Calculated properties

In experiments on Ga5La3SiO14 (langasite, P321), the static permittivity is 19.04 (single crystal, along a, average of several studies, capacitance). Calculations on Ga5La3SiO14 (P3, No. 143) with r2SCAN yield a low-frequency dielectric constant of 26.1.
With r2SCAN, we obtain for RbZnP3O9 (R32) (remark: has imaginary modes) a frequency of the most unstable phonon mode of -81 cm^-1, a highest phonon frequency ω_max of 1340 cm^-1 and a highest zone-centre LO frequency of 1324 cm^-1.
With r2SCAN, we obtain for GaMnNi2 (I4/mmm, No. 139) a square root of the c-axis mean-square displacement (MSD) of Ni at 298 K of 0.080 Å, an rms thermal displacement of Ni atoms normal to the c axis at 298 K of 0.072 Å, a square root of the c-axis mean-square displacement (MSD) of Mn at 298 K of 0.075 Å, an rms thermal displacement of Mn atoms normal to the c axis at 298 K of 0.069 Å, a square root of the c-axis mean-square displacement (MSD) of Ga at 298 K of 0.078 Å and an rms thermal displacement of Ga atoms normal to the c axis at 298 K of 0.069 Å.
Calculations on elpasolite FeKCs2F6 with r2SCAN+U yield a highest phonon frequency ω_max of 514 cm^-1, a mean phonon frequency of 201 cm^-1, a Debye temperature from the first moment of the phonon density of states of 385 K, a width of the largest phonon bandgap of 70 cm^-1, a zero-point energy of 37.3 meV atom⁻¹ and a specific heat cv at 298 K of 0.473 J/g·K.
Calculations on holes in Bi4Se3S3 (Pmc21) with r2SCAN+SOC (remark: The undoped crystal's own electrons and holes change the coefficient by 10 μV/K or more up to 10¹⁹ per cm³ at 900 K, and the second set's often at heavier doping and lower temperature too. Those values hang on the gap, and on giving electrons and holes the same relaxation time. r2SCAN usually makes a gap too narrow. HSE06 gives these bands a gap of 1.11 eV) yield a 900 K Seebeck coefficient when doped to 1e+18 carriers per cubic centimeter of 83 μV K⁻¹, a 900 K Seebeck coefficient when doped to 1e+19 carriers per cubic centimeter of 484 μV K⁻¹, a 900 K Seebeck coefficient when doped to 1e+20 carriers per cubic centimeter of 313 μV K⁻¹ and a 900 K Seebeck coefficient when doped to 1e+21 carriers per cubic centimeter of 153 μV K⁻¹.
With r2SCAN+SOC, we obtain for electrons in BiSb3Te3S3 (Cm) (remark: The undoped crystal's own electrons and holes change the coefficient by 10 μV/K or more up to 10¹⁹ per cm³ at 600 K and up to 10¹⁹ at 900 K, and the second set's often at heavier doping and lower temperature too. Those values hang on the gap, and on giving electrons and holes the same relaxation time. r2SCAN usually makes a gap too narrow. HSE06 gives these bands a gap of 0.27 eV) a 600 K Seebeck coefficient when doped to 1e+18 carriers per cubic centimeter of -99 μV K⁻¹, a 600 K Seebeck coefficient when doped to 1e+19 carriers per cubic centimeter of -195 μV K⁻¹ and a 600 K Seebeck coefficient when doped to 1e+20 carriers per cubic centimeter of -98 μV K⁻¹.
Calculations on orthorhombic RuTe2 with r2SCAN yield an average static dielectric constant of 24.1, a mean polar phonon frequency of 29 meV and a ⟨ħω_ph⟩ of 20 meV.
With r2SCAN+SOC, we obtain for positive charge carriers (holes) in K4GeO4 (P-1, No. 2) (remark: The holes are so heavy that they may hop rather than move in bands, which the calculation assumes) a 900 K Seebeck coefficient when doped to 1e+18 carriers per cubic centimeter of 849 μV K⁻¹, a 900 K Seebeck coefficient when doped to 1e+19 carriers per cubic centimeter of 651 μV K⁻¹, a 900 K Seebeck coefficient when doped to 1e+20 carriers per cubic centimeter of 452 μV K⁻¹ and a 900 K Seebeck coefficient when doped to 1e+21 carriers per cubic centimeter of 254 μV K⁻¹.
Calculations on positive charge carriers (holes) in hexagonal Rb3Sb with HSE06+SOC yield a maximum S²σ/τ at 300 K of 19 ×10¹⁰ W/(m K² s), a maximum S²σ/τ at 600 K of 19 ×10¹⁰ W/(m K² s) and a maximum S²σ/τ at 900 K of 16 ×10¹⁰ W/(m K² s).
With r2SCAN, we obtain for arsenopyrite-type FeAsSe a Fröhlich coupling constant α for electrons of 0.396, a polaron binding energy E_pol (electron) of 17 meV, a polaron effective mass m*p (electron) of 2.8 m_e, a Frohlich coupling strength for holes of 0.439, a binding energy E_pol of a hole polaron of 19 meV and a polaronic hole mass of 2.9 m_e.
Calculations on In2S3 (Cm) with r2SCAN+rVV10 and r2SCAN yield a Frohlich coupling strength for holes of 3.46, a binding energy E_pol of a hole polaron of 77 meV, a polaronic hole mass of 2.9 m_e and a mean energy of the longitudinal polar phonons of 21 meV.
With r2SCAN, we obtain for AlZnAsSe (R3m, No. 160) a Raman shift of the strongest line of 189 cm^-1, a % of total integrated Raman intensity in the dominant peak of 27, a scattering efficiency of the strongest Raman line of 120 ×10⁻⁹ per cm per sr, a Raman scattering efficiency integrated over the whole spectrum of 450 ×10⁻⁹ per cm per sr and a mean optical dielectric constant of 7.30.
Calculations on TbNiGa2 (Cmcm) with r2SCAN yield an average on-site force constant of Tb of 117 N/m, an average on-site force constant of Ni of 117 N/m and an average on-site force constant of Ga of 109 N/m.
With r2SCAN+rVV10, we obtain for La2BaSe4 (I-42d, No. 122) a highest phonon frequency ω_max of 210 cm^-1, a highest zone-centre LO frequency of 210 cm^-1, a mean phonon frequency of 116 cm^-1, a Debye temperature from the first moment of the phonon density of states of 223 K, a width of the largest phonon bandgap of 0 cm^-1 and a zero-point energy of 21.7 meV atom⁻¹.
Calculations on free carriers (electrons) in post-aragonite BaCO3 with HSE06+SOC yield a maximum S²σ/τ at 300 K of 44 ×10¹⁰ W/(m K² s), a maximum S²σ/τ at 600 K of 71 ×10¹⁰ W/(m K² s) and a maximum S²σ/τ at 900 K of 83 ×10¹⁰ W/(m K² s).
With r2SCAN+U, we obtain for Ca2CoZrO6 (P21/c) an average phonon frequency of the Ca atoms of 205 cm^-1, an average phonon frequency of the Co atoms of 347 cm^-1, an average phonon frequency of the Zr atoms of 228 cm^-1 and an average phonon frequency of the O atoms of 413 cm^-1.
Calculations on PtS2 (P63mc, No. 186) (absolute temperature 300 K) with r2SCAN+rVV10 yield a median mean free path Λ of thermal energy carriers of 270 nm, a κ-weighted median phonon speed of 3.0 km/s and a τ_median of heat-conducting phonons of 63 ps.
Calculations on CoSr2O2Cl2 (I4/mmm, No. 139) (absolute temperature 600 K) with r2SCAN+U yield a v_median of heat carriers along the axis of smallest κ of 1.6 km/s and a median heat-carrier lifetime in the least thermally conductive direction of 4.0 ps.
As measured, Rb2NaAl3F12 (P21/m) has a volume of 13.57 Å³/atom (diffraction). With r2SCAN, we obtain for Rb2NaAl3F12 (P21/m) an atomic volume of 13.5 Å3/atom.
With r2SCAN and r2SCAN+rVV10, we obtain for Bi2OSe2 (Cmc21, No. 36) (remark: signs depend on the cell's orientation) an electrooptic constant r33 of -11.3 pm/V, an electrooptic constant r51 of 7.76 pm/V, an electrooptic constant r23 of 4.11 pm/V, an electrooptic constant r42 of 4.08 pm/V and an electrooptic constant r13 of -0.27 pm/V.
Calculations on YPS4 (I41/acd) (at 300 K) with r2SCAN yield a median mean free path Λ of thermal energy carriers of 54 nm, a κ-weighted median phonon speed of 2.7 km/s and a τ_median of heat-conducting phonons of 16 ps.
With r2SCAN, we obtain for LiP5 (Pna21) a maximum polar LO phonon wavenumber of 495 cm^-1.
Calculations on Y5Ge2O12 (C2/m, No. 12) with r2SCAN yield a per-axis rms displacement of Y atoms from equilibrium at 298 K of 0.064 Å, a per-axis rms displacement of Ge atoms from equilibrium at 298 K of 0.063 Å and a per-axis rms displacement of O atoms from equilibrium at 298 K of 0.073 Å.
Calculations on positive charge carriers (holes) in MgBaAs2 (Fmm2, No. 42) with r2SCAN+SOC (remark: The undoped crystal's own electrons and holes change the coefficient by 10 μV/K or more up to 10²⁰ per cm³ at 300 K, up to 10²¹ at 600 K and up to 10²¹ at 900 K, and the second set's often at heavier doping and lower temperature too. Those values, of which some even have their sign reversed, hang on the gap, and on giving electrons and holes the same relaxation time. r2SCAN usually makes a gap too narrow. HSE06 gives these bands a gap of 0.12 eV) yield a 600 K Seebeck coefficient when doped to 1e+18 carriers per cubic centimeter of -100 μV K⁻¹, a 600 K Seebeck coefficient when doped to 1e+19 carriers per cubic centimeter of -101 μV K⁻¹, a 600 K Seebeck coefficient when doped to 1e+20 carriers per cubic centimeter of -99 μV K⁻¹ and a 600 K Seebeck coefficient when doped to 1e+21 carriers per cubic centimeter of 91 μV K⁻¹.